Computed values

Q: What does MACE-MPA-0 (machine-learned potential) give for wurtzite HgTe (remark: without LO-TO splitting)?
A: The highest-frequency Γ mode without LO–TO splitting is 121 cm⁻¹.
Measurements on HgTe (zinc blende, F-43m) find a highest zone-centre phonon of 116 cm⁻¹ (film, 1.5 K, resonant Raman scattering).

Task: estimate the PET-OMat-S (machine-learned potential) result for Pb2Zn2TeSe3 (space group Fmm2).
Answer: lowest ω_opt(Γ) (< 0 if imaginary) 38.91 cm⁻¹

Task: estimate the DFT (PBE) result for MnS (space group P6_3/mmc) (P = 20 GPa).
Answer: magnetic moment per atom 0.00 μ_B/atom

Task: estimate the HSE06 hybrid DFT result for Na3TlF6 (space group Fm-3m).
Answer: calculated minimum direct band gap 5.410 eV

Task: estimate the DFT-LDA result for BiScAl2O6 (space group I-42m).
Answer: electron effective mass m* 0.29 mₑ

Task: estimate the DFT (PBE) result for Ga6Al2NP7 (space group Pm) (-0.8% biaxial strain in the (100) plane).
Answer: longest P–neighbour distance in the first coordination sphere 2.418 Å and strain perpendicular to the (100) plane 0.481 %

Q: What does MACE-MPA-0 (machine-learned potential) give for ScBi2AlO6 (space group R3)?
A: The bulk modulus is 94 GPa.

Task: estimate the DFT (PBE) result for Sr2TiPbO6 (space group Amm2).
Answer: V/N 14.5 Å³ per atom

Task: estimate the rev-vdW-DF2 result for PbSeO3 (space group P2_1/m) (uniaxially strained by +1% along [100], zero transverse strain).
Answer: average nearest-neighbor distance 1.892 Å, minimum distance from Se to its nearest neighbors 1.721 Å and longest Se–neighbour distance in the first coordination sphere 1.743 Å

Q: What does CHGNet 0.3.0 (machine-learned potential) give for HfTi2VO8 (space group Cmmm)?
A: The V/N is 11.1 Å³ per atom.

Task: estimate the DFT (PBE) result for Ge5S2Se3 (space group R-3m).
Answer: V/N 21.6 Å³ per atom

Q: What does DFT (PBEsol) give for TaZrN2 (space group P-6) (on the lattice of TaVN2)?
A: The electronic density of states near the Fermi level (within about 0.4 eV) is 0.308 states/eV per atom.